Computed values

LDA run on rhombohedral SnB2TiS6 [R-3, No. 148] finished: lowest q = 0 optical phonon frequency ν_opt (minus sign if imaginary) = 46.08 cm-1
GGA-PBEsol run on rhombohedral rubidium tantalum oxide (RbTaO3) [R-3, No. 148] finished: E_f = -2.7 eV per atom
SevenNet-l3i5 (machine-learned potential) run on tetragonal Ca-La-Zn compound CaLaZn [I4mm, No. 107] finished: C44 = 11.65 GPa, Poisson's ratio (Voigt–Reuss–Hill average) = 0.304, polycrystalline longitudinal sound velocity = 2.851 km s⁻¹, isotropic aggregate V_S = 1.514 km s⁻¹, Debye characteristic temperature from elastic data = 160.6 K
HSE06+D3(BJ) run on monoclinic BiSbSeTe2 [P2/m, No. 10] (remark: doubtful: the gap is so narrow that the bands may be inverted) finished: CBM effective mass = 0.07 m0
LDA run on tetragonal W-Pt compound WPt2 [I4/mmm, No. 139] finished: V/N = 15 Å³/atom
TPSS run on CsH [R3m] finished: V/N = 32 Å³/atom [expt.: CsH (Fm-3m): volume = 32.40 Å³/atom (diffraction)]
B3LYP run on Mg4ZnO5 [Immm], at 4 GPa finished: calculated VBM–CBM gap = 5.8 eV
r²SCAN run on tetragonal francium lithium mercury sulfide (FrLiHgS2) [I-4m2, No. 119], [110]–[001] shear strain: +2.25% finished: average nearest-neighbor distance ⟨d_NN⟩ = 2.796 Å, minimum first-shell coordination distance d_min of Hg = 2.581 Å, maximum distance from Hg to its first-shell neighbors = 2.581 Å
HSE06 run on tetragonal manganese iron oxide (MnFeO2) [P4/mmm, No. 123] finished: net spin moment = 2.1 μB/atom
vdW-DF-cx run on tetragonal Li5PS [P4/mmm, No. 123] finished: incompressibility = 44 GPa
SCAN+rVV10 run on CuAgN2C2O2 [C2/m] finished: m_h* (harmonic average over directions) = 1.010 m0
HSE06 run on trigonal titanium molybdenum aluminum carbide (Ti5MoAl2C4) [P-3m1, No. 164] finished: N(E) within ~0.4 eV of E_F = 0.250 states/eV per atom
LDA run on tetragonal molybdenum ruthenium silicide (MoRu2Si) [P4/mmm, No. 123] finished: N(E) within ~0.2 eV of E_F = 0.609 states/eV per atom, mean Fermi speed = 5.115 10⁵ m/s
vdW-DF2 run on Ir2CuZn [P4mm] finished: N(E) within ~0.2 eV of E_F = 0.897 states/eV per atom, mean Fermi speed = 3.132 10⁵ m/s, G_H = 59.51 GPa, Hill Young's modulus E_H = 156.4 GPa, C11 = 270.6 GPa, C12 = 83.69 GPa
HSE06 run on orthorhombic Ti-Ru-Rh-Al compound TiRu2RhAl2 [Cmmm, No. 65] finished: calculated VBM–CBM gap = 0.0 eV
r²SCAN run on tetragonal hafnium tantalum nitride (HfTa2N) [P4/nmm, No. 129], under an applied pressure of 2 GPa finished: N(E) within ~0.2 eV of E_F = 0.612 states/eV per atom
PET-OMat-S (machine-learned potential) run on trigonal sodium silver cadmium sulfide (NaAgCdS2) [P3m1, No. 156] finished: G_H = 13.35 GPa, Hill Young's modulus E_H = 35.25 GPa, C11 = 75.45 GPa, C12 = 39.85 GPa, C13 = 13.01 GPa, C33 = 39.55 GPa
HSE06+D3(BJ) run on monoclinic Re2MoS5Se [Cm, No. 8] finished: calculated VBM–CBM gap = 0.7 eV
HSE06 run on cubic indium aluminum nitride (In3AlN4) [P-43m, No. 215] finished: calculated minimum direct band gap = 1.567 eV
PET-OMat-S (machine-learned potential) run on tetragonal Hf-Au-Cu compound HfAuCu [P4/nmm, No. 129] finished: V/N = 17 Å³/atom
GGA-PBEsol run on monoclinic Pd-Cu-Zn compound Pd2CuZn [C2/m, No. 12] finished: N(E) within ~0.2 eV of E_F = 0.431 states/eV per atom, mean Fermi speed = 6.752 10⁵ m/s, G_H = 55.15 GPa, Hill Young's modulus E_H = 149.5 GPa, Poisson's ratio (Voigt–Reuss–Hill average) = 0.355, polycrystalline longitudinal sound velocity = 4.843 km s⁻¹
GGA-PBEsol run on ferroelectric LiTaO3, ε_[0001] = -1.5%, uniaxial (remark: doubtful) finished: lattice thermal conductivity in the c direction at 300 K = 7.700 W/m-K [expt.: unstrained LiTaO3 (R3c): thermal conductivity = 4.4 W/(m K) (298 K)]
HSE06 run on tetragonal iron hafnium silicide (Fe4HfSi3) [P4/mmm, No. 123] (remark: doubtful) finished: calculated minimum direct band gap = 0.801 eV
GGA-PBEsol run on cubic titanium telluride (Ti3Te) [Pm-3n, No. 223] finished: V/N = 17 Å³/atom
WC run on ZnYScAl [F-43m] finished: N(E) within ~0.2 eV of E_F = 0.639 states/eV per atom, mean Fermi speed = 3.427 10⁵ m/s
GGA-PBEsol run on trigonal strontium scandium hafnium oxide (SrSc2HfO6) [P-3m1, No. 164] finished: CBM effective mass = 1.06 m0
GGA-PBEsol run on rhombohedral lead lanthanum tin oxide (PbLa2SnO6) [R3, No. 146] finished: V/N = 16 Å³/atom
LDA run on tetragonal scandium aluminum antimonide (ScAl4Sb5) [I-4, No. 82] finished: V/N = 30 Å³/atom
HSE06 run on tetragonal Al3GaP2N2 [I4/mmm, No. 139] finished: V/N = 13 Å³/atom
HSE06+D3(BJ) run on monoclinic As4Se5 [P21/m, No. 11] finished: calculated minimum direct band gap = 2.017 eV
r²SCAN run on monoclinic mercury zinc cadmium telluride (HgZn2CdTe4) [Pm, No. 6] finished: lowest q = 0 optical phonon frequency ν_opt (minus sign if imaginary) = 24.60 cm-1
rev-vdW-DF2 run on LaTiPd2 [P4/mmm], on the lattice of LaScPd2 (remark: doubtful) finished: mean Fermi speed = 3.009 10⁵ m/s